DFT-r2SCAN run on rhombohedral Mg2ScNi9 [R-3m, rhombohedral], (0001) plane strained biaxially by -1% finished: density of states within about 0.4 eV of the Fermi level = 0.865 states/eV per atom, spin polarisation near the Fermi level = -36.85 %, largest spin moment on one atom = 0.373 μB, energy relative to the unstrained cell = 2.678 meV/atom, mean in-plane stress, positive in tension = -3.271 GPa
PET-MAD-S 1.6 (machine-learned potential) run on monoclinic Ag3Al5 [Cm, monoclinic], (001) plane strained biaxially by +2% finished: energy relative to the unstrained cell = 5.071 meV/atom, mean in-plane stress, positive in tension = 2.445 GPa
r2SCAN+D3(BJ) run on monoclinic CH7N7O4 [Pc, monoclinic], (001) biaxial strain, ε∥ = +3.6%, ε⊥ = 0 finished: mean distance to the nearest neighbour = 1.117 Å, shortest distance from H to its first shell of neighbours = 1.007 Å, longest distance from H to its first shell of neighbours = 1.017 Å
DFT (LDA) run on rhombohedral CdSn3Se2Te2 [R3m, rhombohedral] (remark: doubtful: it includes the strain energy of another functional's geometry) finished: formation energy = -0.4 eV per atom
DFT-PBEsol run on NiPd2Co [I4/mmm] finished: elastic constant C33 = 281.3 GPa, elastic constant C44 = 131.4 GPa, Poisson's ratio (Hill average) = 0.305, longitudinal speed of sound in a polycrystal = 5.585 km/s, transverse speed of sound in a polycrystal = 2.957 km/s, elastic Debye temperature = 422.3 K
r2SCAN+D3(BJ) run on monoclinic chlorine [P21/c, monoclinic] (remark: doubtful) finished: volume = 27 Å³ per atom [experimental value: Cl (Cmce): volume 28.86 Å³/atom (113 K, diffraction)]
SCAN+rVV10 run on tetragonal RuCu3Al [I4mm, tetragonal] (remark: doubtful: it includes the strain energy of another functional's geometry) finished: formation energy = 0.0 eV per atom
LAK run on tetragonal MgTaPtAu [P4mm, tetragonal] finished: density of states within about 0.4 eV of the Fermi level = 0.527 states/eV per atom